Calculated properties

We ran PBE0@PBE on a 2D sheet of MoSTe (Cm) (layer count 2) and found that its calculated band gap is 2.07 eV. We ran DFT (r2SCAN) on the (001) surface of rutile CrO2 (P42/mnm) (5.8 Å film) and found that its largest spin moment on one atom is 2.767 μB. We ran DFT (r2SCAN) on ordered WSe0.5Te1.5 (Pm) and found that its calculated band gap is 0.00 eV. When the Ni-Pd compound NiPd3 (Pm-3m) is calculated with DFT (LDA) (remark: doubtful), the magnetic moment is 0.32 μB per atom. When a sheet of LuTaS2Se2 (Pm) (2 layers) is calculated with PBE+D3(BJ), the cleavage energy is 0.47 J/m². We ran MACE-MPA-0+D3(BJ) (machine-learned potential) on the neutral O vacancy (site 6 of 6) in lead zirconium titanium oxide Pb3ZrTi2O9 (Pmm2) (30-atom host supercell, chemical potentials taken from the elemental phases) and found that its formation energy is 5.07 eV. When a 2D sheet of GST124 (R3m) (1L) is calculated with rev-vdW-DF2, the mean distance to the nearest neighbour is 2.981 Å, the height between the outermost atoms is 11.15 Å and the lattice constant a is 4.238 Å. We ran DFT-PBE on neutral Ge on the Mg site (site 1 of 2) in Mg4GeSiO8 (P3m1) (28-atom simulation cell) and found that its mean outward shift of the defect site's first shell of neighbours is 0.148 Å and its largest shift of a host atom is 0.199 Å. We ran DFT-PBEsol on the (100) facet of yttrium manganese silicide YMnSi (P4/nmm) (film 9.7 angstroms in thickness) and found that its magnetic moment is 0.64 μB per atom. When the (100) surface of Li3PS4 (I-42m) (14.0 Å film) is calculated with HSE06@PBE, the calculated band gap is 3.12 eV. When 3R-niobium diselenide is calculated with LDA (VWN), the density of states within about 0.2 eV of the Fermi level is 0.870 states/eV per atom and the mean Fermi velocity is 2.630 10⁵ m/s. When an In dopant on an Al site (next to 8 Al, 1 Nb and 3 Ti) in Ti-Nb-Al compound TiNbAl6 (C2/m) (on 1 of 18 sublattice sites) is calculated with DFT (r2SCAN), the substitution energy is 0.77 eV. We ran hybrid DFT (HSE06) on the (11-20) facet of calcium nitride hydride (P-3m1) (film 7.0 angstroms in thickness) and found that its calculated smallest direct gap is 1.513 eV. When a (0001) film of Ni (about 10 Å thick, with Au for the outermost Ni) is calculated with DFT-PBEsol, the magnetic moment is 0.34 μB per atom. We ran DFT-PBE on a P dopant on a Se site in a sheet of tungsten diselenide (at an equibiaxial in-plane strain of +1%, 1 of every 24 replaced) (remark: doubtful) and found that its net spin moment of the cell is 0.427 μB and its largest spin moment on one atom is 0.029 μB. We ran DFT-PBE on the (100) surface of Li7Sn2 (Cmmm) (9.7 Å film) and found that its calculated band gap is 0.00 eV. We ran DFT-PBEsol on the (001) facet of Au-Cu compound Au4Cu (C2/m) (film 5.8 angstroms in thickness) and found that its work function is 5.34 eV. We ran r2SCAN+D4 on the neutral Cd vacancy in cadmium zinc oxide CdZn2O3 (Cmc2_1) (24-atom simulation cell) and found that its net spin moment of the cell is 1.921 μB and its largest spin moment on one atom is 0.481 μB. When the (110) facet of c-boron nitride (film 6.4 angstroms in thickness) is calculated with PBE0@PBE, the calculated smallest direct gap is 4.757 eV. Experiment gives BN (hexagonal (layered), P63/mmc) a smallest direct gap of 6.42 eV (film, 300 K, photocurrent excitation spectroscopy). We ran DFT (LDA) on the (100) facet of yttrium scandium nitride Y2Sc3N5 (C2/m) (film 19.0 angstroms in thickness) and found that its calculated band gap is 0.34 eV. When BiSbSeTe2 (R3m) is calculated with PET-OMAD-S+D3(BJ) (machine-learned potential), the elastic constant C44 is 36.58 GPa. When neutral Sn on the Ge site (site 2 of 2) in Sn3Ge2SiN8 (Pm) (28-atom simulation cell) is calculated with DFT (r2SCAN), the mean outward shift of the defect site's first shell of neighbours is 0.141 Å and the largest shift of a host atom is 0.231 Å. When the (10-10) facet of wurtzite boron phosphide (film 13.8 angstroms in thickness) is calculated with DFT-PBE, the ionization energy is 4.96 eV. We ran DFT-PBE on the (100) facet of La4N2S3 (Pnnm) (film 10.2 angstroms in thickness) (remark: doubtful: the cells may differ in a second way, such as a distortion that only some of them made, so their differences needn't come from the stated change) and found that its electron affinity is 3.20 eV.